Calculated properties

With GGA-PBEsol, we obtain for PdNiSi2 (Pmc21) (+1% biaxial strain in the (100) plane) a lattice constant a of 3.323 Å, a lattice constant b of 5.905 Å, a lattice constant c of 5.403 Å, a density of 6.931 g/cm³, a mean distance to the nearest neighbour of 2.333 Å and a shortest distance from Ni to its first shell of neighbours of 2.307 Å. With GGA-PBEsol, we obtain for TiMoN (Fdd2) a density of states within about 0.4 eV of the Fermi level of 0.717 states/eV per atom and an energy relative to the Imma order of -1.470 meV/atom. With GGA-PBEsol, we obtain for VHf2S3Se3 (P3m1) a magnetic moment of 0.11 μB per atom. With GGA-PBE, we obtain for K6ZnTe4 (P63mc) (+1% biaxial strain in the (0001) plane) a strain normal to the (0001) plane of -1.096 %. With r²SCAN, we obtain for MgZn5STe5 (P3m1) a density of 5.075 g/cm³, a mean distance to the nearest neighbour of 2.583 Å, a lattice constant a of 4.271 Å, a lattice constant c of 21.15 Å and a mean distance from the Mg site to its 4 nearest neighbours of 2.735 Å. With HSE06@PBE, we obtain for a sheet of ZrMo2O8 (+1% biaxial strain in its plane) an ionization energy of 9.94 eV. With revPBE, we obtain for Fe2MnNiB2 (Fmm2) (remark: doubtful: it includes the strain energy of another functional's geometry) a formation energy of -0.28 eV per atom. Calculations on Pb3Ge5 (P3m1) with SevenNet-l3i5 (machine-learned potential) (remark: doubtful: it relaxed to a cell whose proportions differ from the given one's by over 8%) yield a lowest optical phonon at the zone centre (negative if imaginary) of 14.22 cm⁻¹. Calculations on ordered Ga0.2Al0.8As (I-4) with r2SCAN+D3(BJ) yield a calculated smallest direct gap of 2.015 eV. Calculations on Al3As2Sb (P3m1) with r²SCAN yield a formation energy of -0.47 eV per atom. Calculations on ordered LiTa0.5Nb0.5O3 (C2) (-0.75% biaxial strain in the (001) plane) with GGA-PBE yield a calculated smallest direct gap of 3.828 eV. Calculations on ordered Cd0.5Zn0.5SiO3 (C2/c) with GGA-PBE (remark: doubtful) yield a hole mass (harmonic mean over directions) of 2.511 m_e. Calculations on ordered WS1.25Se0.75 (P3m1) with DFT-LDA yield an electron effective mass of 0.60 electron masses. Calculations on Ba4PbSn5O15 (P4/mmm) (-2% biaxial strain in the (001) plane) with GGA-PBE yield a volume of 14.2 Å³ per atom. Measurements on unstrained GaSb (phase not stated) find a shear modulus of 34.2 GPa (isotropic average). Measurements on unstrained GaSb (zincblende, F-43m) find a Young's modulus of 88 GPa (isotropic polycrystal average). With GGA-PBEsol, we obtain for gallium antimonide (P63mc) (on the lattice of InSb) (remark: doubtful) a shear modulus (Hill average) of 21.82 GPa, a Young's modulus (Hill average) of 45.94 GPa, an elastic constant C11 of 48.15 GPa, an elastic constant C12 of 2.46 GPa, an elastic constant C13 of 0.13 GPa and an elastic constant C33 of 52.38 GPa. Calculations on Nb4VN5 (C2/m) with GGA-PBE (remark: not the ground state) yield a formation energy of -0.95 eV per atom. When FeSi (P213) is measured, the highest zone-centre phonon is 454 cm⁻¹ (cubic B20, single crystal, 4 K, far-infrared reflectivity). Calculations on ε-iron monosilicide (P213) with r²SCAN (remark: without LO-TO splitting) yield a highest zone-center phonon of 486 cm⁻¹. Calculations on a sheet of GeSe with GGA-PBE (remark: without LO-TO splitting) yield a highest zone-center phonon of 232 cm⁻¹. Calculations on CaZnSeTe (R3m) with GGA-PBEsol (remark: without LO-TO splitting) yield a highest zone-center phonon of 226 cm⁻¹. Calculations on PtCo3GeSi3 (Pm) (-1.2% biaxial strain in the (001) plane) with GGA-PBE yield a longest distance from Ge to its first shell of neighbours of 2.758 Å and a strain normal to the (001) plane of 1.122 %. Calculations on ordered OsGe0.25Si0.75 (R3) (-1.5% biaxial strain in the (11-20) plane) with HSE06@PBE yield a calculated band gap of 0.77 eV. Calculations on a nanosheet of molybdenum ditelluride with GGA-PBE yield an electron affinity of 3.80 eV. Calculations on Fe2SbTe (P-6m2) with GGA-PBEsol yield a volume of 16.8 Å³ per atom. Calculations on NaFe2S4 (P2/m) with GGA-PBE yield a volume of 18.6 Å³ per atom. With SevenNet-0 (machine-learned potential), we obtain for ZrTi2N3 (I4/mmm) a formation energy of -1.72 eV per atom. In experiments on unstrained ZrO2 (monoclinic, P21/c), the smallest direct gap is 5.3 eV (electron energy loss spectroscopy). Calculations on polar orthorhombic zirconia (-2% biaxial strain in the (001) plane) with HSE06@PBE yield a calculated smallest direct gap of 5.922 eV. Experimentally, unstrained AlN (P63mc) has a volume of 10.43 Å³/atom (diffraction). Calculations on wurtzite AlN (P63mc) (+0.5% uniaxial strain along [0001]) with GGA-PBEsol yield a volume of 10.5 Å³ per atom. Experimentally, NbN (P-6m2) has a volume of 10.44 Å³/atom (diffraction). Calculations on WC-type niobium nitride with DFT-LDA yield a volume of 10.5 Å³ per atom. With PBE0, we obtain for aluminum niobate (Pbcn) (-2.4% biaxial strain in the (001) plane) a calculated smallest direct gap of 5.112 eV. With DFT-LDA, we obtain for MgZnCu (Imma) (+1.2% uniaxial strain along [100]) a calculated band gap of 0.00 eV. Calculations on ScGaAlN3 (Imm2) (-1% biaxial strain in the (001) plane) with PET-MAD-S 1.6+D3(BJ) (machine-learned potential) yield a volume of 9.4 Å³ per atom. Calculations on Ga3AlP3Sb (Amm2) with GGA-PBE yield a formation energy of -0.31 eV per atom.